When an O atom (bonded to 2 In and 2 Ga; 3.58 Å from the defect) at an O vacancy (charge 0; the missing O was bonded to 3 In; nearest metals In at 1.9 Å, In at 2.1 Å, In at 2.4 Å, Ga at 3.3 Å and Ga at 3.6 Å) in underdense amorphous InGaZnO₄ of density 4.75 g/cm³ is calculated with HSE06 on r2SCAN geometries (remark: such values missed their lab check; a learned potential made the glass), the nuclear quadrupole coupling constant C_Q of ¹⁷O is 3.07 MHz.
In experiments on Au2CaSi2 (I4/mmm), a = 4.32, c = 10.02 Å (diffraction). We ran DFT (r2SCAN) on Au₂CaSi₂ (I4/mmm, #139) and found that its unit cell dimension a is 4.329 Å and its lattice constant c is 10.056 Å.
When the band of the bend of CH bonded to two C (the 4th highest in wavenumber of 7 such; 2 modes per cell) at the reacting site after the step O-H* + SiPh(OMe)3 → O-SiPh(OMe)2* + MeOH on α-cristobalite SiO2(101) with 4.9 single silanols per nm² (1.6 nm² cell) is calculated with r2SCAN+rVV10 (remark: not checked against measurements; the product may have lower forms), the infrared band strength per cell for out-of-plane polarisation is 0.0 km/mol.
We ran rev-vdW-DF2 on the reaction PhEt* + O* → cyclo[C(CHCH3)CHCHCHCHCH]* + OH* on Ru(0001) (PhEt: ethylbenzene) (remark: not checked against measurements) and found that its reaction energy with each species adsorbed separately is 0.12 eV.
We ran rev-vdW-DF2 on Ni/Si-terminated NiSi(111) with one Ni atom 4.0 Å below the surface replaced by Ru (axes chosen so that b < a < c) and found that its signed vertical distance of Ru above the clean slab's top atoms is -3.92 Å, its deviation of the ruthenium atom from the regular lattice position is 0.06 Å, its d_min(Ru–Si) is 2.33 Å, its d_min(Ru–Ni) is 2.72 Å, its net charge on ruthenium (Bader partitioning) is -1.03 e and its maximum atomic displacement d_max in the host is 0.11 Å.
When HCl adsorbed on bare 4H-SiC(11-20) (coverage 0.93 per nm², intact) is calculated with RPA+rSE@PBEsol//r2SCAN+rVV10 (remark: not checked against measurements; at best metastable, as a reacted form is lower in r2SCAN+rVV10), the electronic adsorption energy ΔE_ads, exothermic negative is -0.42 eV.
When the reaction Ni(CH2CHCH2)(Cp)* + O* → Ni(cyclo[CCHCHCHCH])(CH2CHCH2)* + OH* on Ni(111) is calculated with rev-vdW-DF2 (remark: this method puts whole depositions too far uphill), the reaction energy with each species adsorbed separately is -1.51 eV.
When Mn diffusing by the vacancy mechanism in TiC (Fm-3m, #225) (at a C lattice site with a paired C vacancy, rich limits bounded by the pure elements or by spontaneously forming vacancies, no competing compounds included) is calculated with PBEsol on r2SCAN geometries (remark: the same calculation in r2SCAN missed its lab check; a lower path may be missing; diffusion in real samples may be far faster), the activation energy for diffusion including vacancy formation in the titanium-rich limit is 1.22 eV and the activation energy for diffusion including vacancy formation in the carbon-rich limit is 1.89 eV.
When an O atom (bonded to 2 Si at 1.60 to 1.68 Å with an angle of 153°; 2.5 Å from the defect's centre; 0.3 Å into the amorphous SiO2 from the interface) at a regular Si-Si bond with added H (charge -1; 1.2 Å into the Si from the interface) in a stack of nitrided SiO2 on Si(001) is calculated with HSE06 ΔSCF (remark: atoms' shifts narrowly missed their lab check; one small model of the interface; atoms move off their sites), the O 1s BE shift vs. the same atom without the defect is -0.77 eV.
When one N2 molecule on free-standing graphene with a six-atom hole (one ring) whose 6 rim atoms are replaced by O is calculated with transition-state theory on RPBE-D3(0) on r2SCAN+rVV10 geometries (remark: not checked against measurements; rough, by a factor of ten or more; no tunnelling), the log10 k (through-sheet barrier-crossing rate k in s⁻¹ per opening, from gas at 1 bar, 25 °C) is 0.6 and the log10 k (through-sheet barrier-crossing rate k in s⁻¹ per opening, from gas at 1 bar, 400 °C) is 3.4.
We ran optB88-vdW//r2SCAN+rVV10 on the reaction Ru(EtCp)2 → C14H17Ru* + H* (by C-H scission; Ru(EtCp)2 = bis(ethylcyclopentadienyl)ruthenium) at a full inhibitor layer of acetic acid (bound by AcOH → C2H3O2* + ½ H2; 6.7 per nm²), less one molecule per cell, on bare Cu(111) (1.48 nm² cell) (remark: not checked against measurements; an unconfirmed saddle; the inhibitors move aside, over an unknown barrier) and found that its ΔE‡ relative to the separated reactants is 1.08 eV, its ΔE‡ (from the adsorbed state) is 1.96 eV and its transition-state destabilization by the inhibitor (positive if raised), inhibited minus uninhibited surface at their respective best sites is 0.90 eV.
We ran r2SCAN+rVV10 on single Sb atom on unsupported 1H-phase MoS₂ monolayer with a Mo vacancy and three of the S atoms bonded to it also missing, cut from the upper face (at the site where it settles coming from above, 77 atoms per repeat unit of the sheet) and found that its HOMO level, with the atom-side vacuum level as zero is -5.67 eV and its lowest unoccupied molecular orbital (LUMO) energy with respect to the vacuum on the atom's side of the sheet is -5.20 eV.
When the reaction Rh(C2H4)(CO)2* → Rh(CO)2* + C2H4* on Rh(111) is calculated with rev-vdW-DF2 (remark: this method missed its lab check; DFT didn't follow the whole path), the Ea from the adsorbed reactant is 0.71 eV.
When the initial uptake of (diisopropylamino)silane after the inhibitor aniline (100 Pa; a full layer wherever it stays) on W(110) (clean) vs. a-SiO₂ (4.1 OH nm⁻²) (precursor pressure of 10 Pa) is calculated with transition-state theory on r2SCAN+rVV10 (no better than guessing on published processes) (remark: this method missed its lab check on sticking probabilities; first steps on ideal surfaces, not a film's selectivity; one patch of a glass that a learned potential made; the reference surface relaxed to a lower form; the slab has a lower form; this approach missed its lab check on selectivity; uptake on W(110) may be too high), the log10 uptake rate on W(110) minus log10 uptake rate on SiO₂ at 150 °C is 0.0, the log10 uptake rate on W(110) minus log10 uptake rate on SiO₂ at 250 °C is 0.4 and the log10 uptake rate on W(110) minus log10 uptake rate on SiO₂ at 350 °C is 1.2.
We ran PBE0-D3(BJ) on gaseous Fe(thd)3 (thd: 2,2,6,6-tetramethyl-3,5-heptanedionato) (remark: a ground state's spin is unsure) and found that its shortest Fe–O bond distance between the central atom and a ligand is 1.992 Å, its maximum centre–ligand Fe–O bond distance is 2.036 Å, its IAO atomic charge at the Fe centre is 1.84 e and its q(Fe) of the central atom from Bader analysis is 1.99 e.
When an isolated neutral F–Rh atom pair (interaction energy as a fraction of the bare internuclear repulsion, lowest state identified) is calculated with scalar-relativistic r2SCAN (remark: not checked against measurements), the screening function at r = 0.5 Å is 0.0689, the screening function at r = 0.6 Å is 0.0444, the screening function at r = 0.7 Å is 0.0288, the screening function at r = 0.8 Å is 0.0191, the screening function at r = 0.9 Å is 0.0129 and the screening function at r = 1 Å is 0.00852.